Calculated properties

According to GGA-PBE, YAgO2 (P-6m2, hexagonal) (relaxed from P-6m2) has a calculated band-gap energy of 0.00 eV. At the MACE-MPA-0 (machine-learned potential) level, ordered Mg0.5Zn0.5Se (R3m, rhombohedral) (remark: without LO-TO splitting) shows a top zone-centre optical mode of 277 cm⁻¹. According to PBE+U, ordered Rb0.5K1.5MnF6 (P-4m2, tetragonal) has a cell parameter a of 5.984 Å and a c-axis length of 8.454 Å. According to r²SCAN, Cs3Mg2MnF9 (P63/mmc, hexagonal) has a net magnetic moment μ of 0.33 μB per atom. At the GGA-PBEsol level, YTaO4 (P-4m2, tetragonal) shows a formation enthalpy of -3.14 eV atom⁻¹. Measurements on YTaO4 (M' monoclinic, P2/c) find a formation enthalpy of -2067 kJ/mol (powder, 298 K, oxide melt solution calorimetry with literature oxide enthalpies). According to GGA-PBEsol, double perovskite MgLa2ZrO6 (+0.75% axial strain in the [100] direction) (remark: doubtful) has a harmonic average of the effective mass of holes over crystal directions of 1.701 m_0. According to PET-OMat-S (machine-learned potential), Ni3Cu3Sn2 (Pm) has a V/N of 13.6 Å3/atom. According to PBE+D3(BJ), SnSeTe (P3m1, trigonal) (2 GPa) has a V/N of 26.2 Å3/atom. At the EAM (force field) level, PdCo3 (R-3m, rhombohedral) (remark: without LO-TO splitting) shows a top zone-centre optical mode of 295 cm⁻¹. At the HSE06@PBE level, HgInGaSe4 (Aem2, orthorhombic) shows a calculated direct band gap of 1.126 eV. According to LDA, Ba2SnTiO6 (Pmm2) has a calculated direct band gap of 2.681 eV. At the GGA-PBEsol level, FeCoNi2 (Pmm2, orthorhombic) (biaxial ε∥ = -1%, (001) plane) shows a density of electronic states g(E) within roughly 0.2 eV on either side of the Fermi level of 0.720 states/eV per atom, a near-EF spin polarization of -57.59 %, a largest single-site spin moment (m_max) of 2.762 μB, a strain energy of 2.405 meV/atom and an average in-plane stress (tensile positive) of -3.200 GPa.